We ran MS2 on Na2Ti2As2O (space group I4/mmm) and found that its spin moment at the Ti site is 0.45 μB.

When CdI2-type CoBr2 is calculated with vdW-DF2, the calculated lowest direct bandgap is 0.62 eV. Experimentally, CoBr2 (P-3m1) has a band gap of 3.0 eV (film, 1 layer, scanning tunnelling spectroscopy).

When CsCl-type ScIr is calculated with DFT (r2SCAN), the lattice parameter a is 3.214 Å. Experimentally, it has a = 3.205 Å (CsCl type).

When normal spinel MgAl2O4 is calculated with r2SCAN+D4, the average volume per atom is 9.4 Å^3/atom. In the lab, MgAl2O4 (Fd-3m) shows a volume of 9.42 Å³/atom (diffraction).

We ran revPBE on Gd4GaSbS9 (space group Aea2) and found that its spin moment at the Gd site is 6.90 μB.

When post-perovskite CaPtO3 is calculated with PBE+D3, the bulk modulus is 159 GPa.

When Y3Ga5O12 (space group Ia-3d) is calculated with HSE06+D3, the polycrystalline shear modulus G is 93.6 GPa, the orientation-averaged Young's modulus is 240 GPa, the ν_iso is 0.282, the C11 is 301 GPa, the C12 is 124 GPa and the C13 is 124 GPa. Experimentally, it has a shear modulus of 92 GPa (garnet, single crystal, average from measured elastic constants, Brillouin scattering), a Young's modulus of 235 GPa (garnet, single crystal, average from measured elastic constants, Brillouin scattering), a Poisson's ratio of 0.28 (garnet, single crystal, average from measured elastic constants, Brillouin scattering), a C11 of 290.3 GPa (garnet, single crystal, 300 K) and a C12 of 116 GPa (single crystal).

We ran PBE+D3 on black orthorhombic CsPbI3 and found that its formation energy from the elements is -1.02 eV atom⁻¹. When it is measured, the formation enthalpy is -538.9 kJ/mol (solution calorimetry in DMSO).

We ran AM05 on C14 TiCr2 and found that its average volume per atom is 13.0 Å^3/atom. When it is measured, the volume is 14.05 Å³/atom (diffraction).

We ran r2SCAN+rVV10 on wolframite-type MnWO4 and found that its bulk modulus is 146 GPa. In the lab, it shows a bulk modulus of 131 GPa (single crystal, high-pressure single-crystal diffraction of Macavei and Schulz).

We ran DFT-PBEsol on Y5Sn3 (space group P63/mcm) and found that its formation energy from the elements is -0.82 eV atom⁻¹. As measured, it has a formation enthalpy of -582.4 kJ/mol (calorimetry).

We ran BLYP on Ca(OH)2 (space group P-3m1) and found that its average volume per atom is 12.1 Å^3/atom. As measured, Ca(OH)2 (P-3m1) has a volume of 10.84 Å³/atom (83 K, diffraction).

We ran r2SCAN0 on Rb2CuVS4 (space group Fddd) and found that its calculated lowest direct bandgap is 3.52 eV.

When antifluorite Rb2O is calculated with LAK, the formation energy from the elements is -1.11 eV atom⁻¹. As measured, Rb2O (Fm-3m) has a formation enthalpy of -339 kJ/mol (298 K, Kubaschewski thermochemical tables).

We ran PBEsol+U on perovskite RbMnF3 (space group Pm-3m) (remark: on the crystal relaxed again in that) and found that its static relative permittivity is 8.9. Measurements on RbMnF3 (Pm-3m) find a static permittivity of 7.1 (single crystal, infrared reflectivity at room temperature).

When matlockite-type BiOCl is calculated with hybrid DFT (HSE06) (remark: the highest polar mode's), the zone-centre transverse optical phonon frequency is 508 1/cm.